Calculated properties

With r²SCAN, we obtain for rocksalt rubidium fluoride in Fm-3m a mean clamped-ion dielectric constant of 2.038, a direction-averaged n(0) of 1.427 and a birefringence n_∥ − n_⊥ relative to the optic axis of 0.000. Experiment gives it an electronic permittivity of 1.93 (square of refractive index) and a refractive index of 1.396 (at 589 nm, 298 K).

Calculations on CdNiO2 in R-3m with GGA-PBE yield a largest atomic spin magnetic moment of 1.505 μ_B.

Calculations on Zn2SSe in P3m1 (+1.5% biaxial strain in the (0001) plane) with Stillinger-Weber (force field) yield an energy relative to the unstrained structure of 3.937 meV per atom and a half-trace of the in-plane stress tensor (compression negative) of 1.946 GPa.

Calculations on Sn2SSe in R-3m with rev-vdW-DF2 (remark: doubtful: it includes the strain energy of another functional's geometry) yield an E_form of -0.53 eV atom⁻¹.

With HSE03, we obtain for orthorhombic perovskite barium titanate a theoretical minimum direct energy gap of 3.732 eV. In experiments on BaTiO3 (P4mm), the smallest direct gap is 3.05 eV (298 K, optical absorption).

Calculations on 4H-germanium (under biaxial strain of -1% in the (0001) plane) with GGA-PBEsol yield a mean atomic volume of 22.6 Å^3/atom. As measured, unstrained Ge (Fd-3m) has a volume of 22.64 Å³/atom (298 K, diffraction).

With GGA-PBEsol, we obtain for YSc4InN6 in Cm an E_form of -1.61 eV atom⁻¹.

With revPBE, we obtain for a sheet of GeSb2SeTe3 (+3% biaxial strain in its plane) a theoretical E_gap of 0.00 eV.

Calculations on B2AsSb in P3m1 with PW91 (remark: without LO-TO splitting) yield a top zone-centre optical mode of 649 1/cm.

With GGA-PBE, we obtain for BaSr2Zr3O9 in P-3m1 (remark: doubtful: it includes the strain energy of another functional's geometry) an E_form of -3.27 eV atom⁻¹.

With SevenNet-l3i5 (machine-learned potential), we obtain for Ba2As2O5 in P21/c (remark: without LO-TO splitting) a top zone-centre optical mode of 731 1/cm.

Calculations on cubic tungsten trioxide (under biaxial strain of -0.8% in the (111) plane) with HSE06@PBE yield a theoretical minimum direct energy gap of 3.185 eV. Experiment gives unstrained WO3 (P21/c) a smallest direct gap of 3.5 eV (direct optical gap, photoelectrochemical).

Calculations on Nb5MoN6 in P-6m2 (under biaxial strain of -1% in the (0001) plane) with CHGNet 0.3.0 (machine-learned potential) yield an energy relative to the unstrained structure of 1.527 meV per atom and a half-trace of the in-plane stress tensor (compression negative) of -2.337 GPa.

Calculations on Li6V7O14 in P-1 with PBE+U yield a magnetic moment per atom of 0.04 μ_B/atom.

With GFN1-xTB (tight binding), we obtain for InGaAlP3 in Cm (-4.5% uniaxial deformation along [010]) an energy relative to the unstrained structure of 14.69 meV per atom and a longitudinal stress in uniaxial tension (+) or compression (−) of -4.644 GPa.

Calculations on ordered Sn0.5Ge0.5Si2N4 in Pm (-2.4% uniaxial deformation along [100]) with GGA-PBE yield an electron effective mass of 0.42 m_0.

Calculations on ordered AlP0.5Sb0.5 in R3m (strained +3.6% in shear between [1-100] and [11-20]) with HSE06@PBE yield a theoretical E_gap of 0.79 eV.

With vdW-DF-cx, we obtain for RhCo7 in Fmmm a density of states within about 0.2 eV of the Fermi energy of 1.259 states/eV per atom, a spin polarisation in the vicinity of the Fermi level of -55.61 % and a largest atomic spin magnetic moment of 1.669 μ_B.

With GGA-PBEsol, we obtain for ZnBi2SnO6 in R3 a bulk modulus K of 103 GPa.

Calculations on L12 FePd3 in Pm-3m (under biaxial strain of +2.4% in the (110) plane) with GGA-PBEsol yield a density of states within about 0.2 eV of the Fermi energy of 0.935 states/eV per atom, an average band velocity magnitude at E_F of 2.904 10⁵ m/s, a spin polarisation in the vicinity of the Fermi level of -47.38 %, a largest atomic spin magnetic moment of 3.273 μ_B, an energy relative to the unstrained structure of 16.75 meV per atom and a half-trace of the in-plane stress tensor (compression negative) of 7.836 GPa. Experiment gives unstrained FePd3 (Cu3Au type, Pm-3m) an ordered moment of 2.7 μB (for Fe).

With GGA-PBEsol, we obtain for EuCd2PSb in P3m1 (remark: doubtful) a density of states within about 0.2 eV of the Fermi energy of 0.281 states/eV per atom and a spin polarisation in the vicinity of the Fermi level of 80.71 %.

Calculations on ordered MnS0.5Se0.5 in P3m1 with MACE-MPA-0 (machine-learned potential) yield a bulk modulus K of 40 GPa.

Calculations on Pb3SnS4 in Cmmm with GGA-PBEsol yield a theoretical density of 7.160 g/cm^3, an average nearest-neighbour interatomic distance of 2.913 angstrom, a cell parameter a of 8.295 angstrom, a b lattice parameter of 11.72 angstrom, a c of 4.144 angstrom and a S-site bond length averaged over the 6 nearest neighbours of 2.931 angstrom.

Calculations on MgCdTe2 in P3m1 with GW (G₀W₀@PBEsol) yield a theoretical E_gap of 2.18 eV.